{"formula": "monoclinic O6 Sb1 Y1 Yb2", "sg": "#14", "xc": "r2SCAN", "αs (opaque sample) [%]": 82, "luminous transmittance of a 10 nm thick film [%]": 72, "hyperbolic spectral bandwidth Δ(ħω) [eV]": 0.00, "average interband dielectric loss factor ε″ over the 800–2500 nm band": 5.2}
{"formula": "γ-trilithium phosphate", "xc": "r2SCAN", "minimum P–O interatomic distance [angstrom]": 1.54, "minimum Li–O interatomic distance [angstrom]": 1.92}
{"formula": "monoclinic Ag5 Li6 Zn1", "sg": "#12", "xc": "r2SCAN", "real part of the dielectric function at 633 nm": -19, "Im(ε) at 633 nm": 6.7}
{"formula": "monoclinic KHC5O4S2", "sg": "#14", "xc": "r2SCAN+rVV10", "K-site Vzz [×10²¹ V/m²]": 1.99, "EFG asymmetry parameter η at the K site": 0.06, "magnitude of the K quadrupole coupling constant [MHz]": 2.89, "highest K NQR frequency [MHz]": 1.45, "H-site Vzz [×10²¹ V/m²]": 0.90, "EFG asymmetry parameter η at the H site": 0.47}
{"formula": "cubic In1 Mo1 Nb6", "sg": "#200", "xc": "r2SCAN", "bulk elastic modulus [GPa]": 181}
{"formula": "trigonal Eu1 Ir2 P2", "sg": "#154", "xc": "r2SCAN", "pressure coefficient of the band gap dE_g/dP [meV/GPa]": 3.4, "theoretical ∂Eg/∂(ln V) [eV]": -0.51, "theoretical hydrostatic deformation potential of the lowest direct gap (dE/d ln V) [eV]": -0.60, "d ln M/d ln V": 0.00, "bulk modulus −V(∂P/∂V) [GPa]": 149}
{"formula": "LaInWO6", "sg": "P-31c", "xc": "r2SCAN", "minimum W–O interatomic distance [angstrom]": 1.93, "minimum In–O interatomic distance [angstrom]": 2.15, "minimum La–O interatomic distance [angstrom]": 2.46}
{"formula": "Ba3Ag2Zn", "sg": "Pnma", "xc": "r2SCAN", "average Bader charge of Ba [e]": 1.05, "average Bader charge of Ag [e]": -1.27, "average Bader charge of Zn [e]": -0.62}
{"formula": "cubic Ba3 S4 Sn1", "sg": "#221", "xc": "r2SCAN+rVV10", "energy above the hull (EAH) [meV per atom]": 85, "cohesive energy Ec [eV atom⁻¹]": 4.71, "calculated density [g/cm³]": 4.45, "formation energy with SOC [eV atom⁻¹]": -1.901}
{"formula": "orthorhombic Al1 Co2 Gd2", "sg": "#71", "xc": "r2SCAN", "atomic volume [Å³/atom]": 19.2, "experimental value": "volume 19.27 Å³/atom (diffraction)"}
{"formula": "triclinic Cs1 K1 O1 Se2 Si1", "sg": "#2", "xc": "r2SCAN+rVV10", "effective electron mass at 24° to the b* axis [m₀]": 0.25, "electron effective mass m* along a direction tilted 20° from the reciprocal axis a* [m₀]": 0.48, "electron effective mass along an axis tilted 14 degrees from [011] [m₀]": 0.50}
{"formula": "Ti3PtC", "sg": "Cmcm", "xc": "r2SCAN", "average atomic basin volume of titanium from Bader analysis [Å3]": 10.3, "average atomic basin volume of platinum from Bader analysis [Å3]": 26.4, "average atomic basin volume of carbon from Bader analysis [Å3]": 13.4}
{"formula": "ceria (CeO2)", "sg": "Fm-3m", "xc": "GW (G₀W₀@r2SCAN)", "renormalisation factor Z at the valence-band maximum": 0.71, "quasiparticle residue at the bottom of the conduction band": 0.59}
{"formula": "cubic Cu3 Fe1 Se4", "sg": "#215", "xc": "r2SCAN", "d ln M/d ln V": 0.05, "bulk modulus −V(∂P/∂V) [GPa]": 33.5}
{"formula": "tetragonal Sb2 Sc2 Y1 Zr1", "sg": "#107", "xc": "r2SCAN", "Zr-site Vzz [×10²¹ V/m²]": -7.15, "EFG asymmetry parameter η at the Zr site": 0.00, "magnitude of the Zr quadrupole coupling constant [MHz]": 30.4, "highest Zr NQR frequency [MHz]": 9.12}
{"formula": "orthorhombic Al2 La1 Pd1", "sg": "#63", "xc": "r2SCAN", "reflectance (λ = 450 nm) [%]": 50, "reflectance (λ = 550 nm) [%]": 52, "reflectance (λ = 633 nm) [%]": 55, "reflectance (λ = 650 nm) [%]": 57}